DFT results

1. CaRuC in P4/nmm: DFT-r2SCAN mean atomic volume 19 Å³/atom
2. Mg2Ir3Sb in P-3m1: SevenNet-0 (machine-learned potential) mean atomic volume 16 Å³/atom
3. TiTaNbMo6 in P312: DFT-r2SCAN mean atomic volume 16 Å³/atom
4. Fe3Co2Ni3 in P4mm: DFT-r2SCAN mean atomic volume 11 Å³/atom
5. LaAsP in P2_1/c: DFT-r2SCAN mean atomic volume 24 Å³/atom
6. ZnCd2Hg2Se2Te3 in Cm: PET-OMAD-S (machine-learned potential) mean atomic volume 31 Å³/atom
7. As4SeS3Br4 in Cm: r2SCAN+D3(BJ) mean atomic volume 26 Å³/atom
8. Re4FeSi3 in I4/mcm: DFT-r2SCAN mean atomic volume 13 Å³/atom
9. In3Ga2As2Sb3 in C2: DFT-PBEsol mean atomic volume 30 Å³/atom
10. Sc4Au2CuGa in R-3m: DFT-r2SCAN mean atomic volume 19 Å³/atom
11. TaTi3Co12 in Immm: EAM (force field) mean atomic volume 13 Å³/atom
12. Fe3Co8Ni2 in C2/m: SevenNet-0 (machine-learned potential) mean atomic volume 11 Å³/atom
13. TaRh6Pt5 in Cmmm: DFT-PBEsol mean atomic volume 14 Å³/atom
14. KAg2SbSe4 in I-42m: DFT-HSE06 mean atomic volume 30 Å³/atom
15. PtRhNiAl3 in I4/mmm: DFT-r2SCAN mean atomic volume 13 Å³/atom
16. KSmF4 in Pnma: SevenNet-l3i5+D3(BJ) (machine-learned potential) mean atomic volume 15 Å³/atom; vs measured: volume = 15.10 Å³/atom (diffraction)
17. Ir5Cu2 in Immm: DFT-r2SCAN mean atomic volume 14 Å³/atom
18. ordered Ba0.75Ca0.25O in Pm-3m: SevenNet-0 (machine-learned potential) mean atomic volume 20 Å³/atom
19. PdAu3Al4 in Cc: DFT-r2SCAN mean atomic volume 17 Å³/atom
20. Y2CuGa in P4/mmm: DFT-r2SCAN mean atomic volume 22 Å³/atom
21. Y2Se2Te in Immm: DFT (LDA) mean atomic volume 30 Å³/atom
22. Th2S2SeH2 in R-3m: PET-OMat-S+D3(BJ) (machine-learned potential) mean atomic volume 20 Å³/atom
23. bct elemental silicon in I4/mmm: PET-MAD-S 1.6 (machine-learned potential) mean atomic volume 21 Å³/atom; vs measured: Si (Fd-3m): volume = 20.02 Å³/atom (298 K, diffraction)
24. Mg4SeTe3 in R3m: DFT-r2SCAN mean atomic volume 32 Å³/atom
25. La3RuSn in P2_1/m: DFT-PBEsol mean atomic volume 28 Å³/atom
26. Mo3Ag in Cmmm: DFT-r2SCAN mean atomic volume 16 Å³/atom
27. elemental bismuth (Bi) in P6_3/mmc: PET-OMat-S (machine-learned potential) mean atomic volume 43 Å³/atom; vs measured: Bi (R-3m): volume = 35.38 Å³/atom (diffraction)
28. BaSnNb2O8 in C2/m: DFT-HSE06 mean atomic volume 18 Å³/atom
29. Ti5TaCo6 in Cmmm: DFT-PBEsol mean atomic volume 13 Å³/atom
30. Ca4Ag2AuBi in R-3m: PET-OMat-S (machine-learned potential) mean atomic volume 27 Å³/atom
31. BaFe2P2O8 in R-3: DFT-PBEsol mean atomic volume 12 Å³/atom
32. CsNa2Li3Bi2 in P3m1: DFT-r2SCAN mean atomic volume 33 Å³/atom